Calculated properties

DFT-r2SCAN gives Ga<sub>4</sub>In<sub>4</sub>P<sub>3</sub>As<sub>5</sub> (P3m1, trigonal) a lattice constant a of 4.093 Å and a lattice constant c of 27.13 Å.

DFT-PBEsol predicts that the Fe<sub>Mn</sub> defect in ilmenite-type MnNaCl<sub>3</sub> (1-in-6 replacement) has a lattice constant a of 6.502 Å, a lattice constant c of 18.47 Å, a mean distance from the doped site to its 6 nearest neighbours of 2.458 Å and a change in volume per atom of -0.723 %.

DFT-r2SCAN predicts that As substituting for P (4-fold site) in Sr2Zn2P3 (P-1) (1 in 12) has a lattice constant a of 4.160 Å, a lattice constant b of 8.231 Å, a lattice constant c of 9.662 Å, a mean distance from the doped site to its 4 nearest neighbours of 2.553 Å and a change in volume per atom of 0.796 %.

DFT-r2SCAN predicts that V<sub>5</sub>Nb (P-3m1, trigonal) has a lattice constant a of 4.307 Å, a lattice constant c of 5.266 Å, a density of 6.821 g/cm³, a mean distance to the nearest neighbour of 2.556 Å and a shortest distance between two atoms of 2.522 Å.

DFT-PBEsol predicts that Fe<sub>3</sub>Ge (Fm-3m, cubic) has a lattice constant a of 5.632 Å. Experiment gives Fe3Ge (Fm-3m) a = 5.77 Å (nanostructure, HAADF-STEM).

DFT-HSE06 predicts that delafossite ScCuO2 (R-3m) has a lattice constant a of 3.223 Å and a lattice constant c of 17.05 Å. Experiment gives it a = 3.216, c = 17.089 Å (3-layer polytype, diffraction).

DFT-r2SCAN predicts that the Hf<sub>In</sub> defect in tetragonal InAgS<sub>2</sub> (1-in-10 replacement) has a lattice constant a of 5.889 Å, a lattice constant c of 11.43 Å, a mean distance from the doped site to its 4 nearest neighbours of 2.409 Å and a change in volume per atom of 0.647 %.

DFT-r2SCAN gives CdMg<sub>2</sub>Se<sub>3</sub> (Cc, monoclinic) a lattice constant a of 7.355 Å, a lattice constant b of 12.74 Å, a lattice constant c of 7.361 Å and a β of the conventional cell of 109.5 °.